formula, symmetry, system, functional, remark, result, expt.
MnRh2Ga, Fm-3m, "(110) surface, 4.2 Å film", r²SCAN, -, ⟨dNN⟩ 2.563 Å; z_max − z_min of the slab's atomic positions 2.433 Å; shortest interatomic distance 2.551 Å, -
dilithium carbonate, P6₃/mmc, -, BLYP, -, computed band gap 4.2 eV, "Li2CO3 (C2/c): optical gap 7.5 eV (roughly, between 7.1 and 7.6 eV by the onset's assumed shape, at 295 K, by reflection electron energy loss spectroscopy)"
CrNb₄ZrC₆, P2/m, "neutral Nb vacancy (site 2 of 2), cell size N_atoms = 24", HSE12s, not the ground state, density of electronic states g(E) within roughly 0.4 eV on either side of the Fermi level 0.208 states/eV per atom; spin polarization P close to the Fermi level 16.98 %; total spin magnetic moment of the cell 4.296 μB; largest atomic spin magnetic moment 2.618 μB, -
NbW3Se4Te4, Pm, -, LDA, -, density of electronic states g(E) within roughly 0.4 eV on either side of the Fermi level 0.383 states/eV per atom, -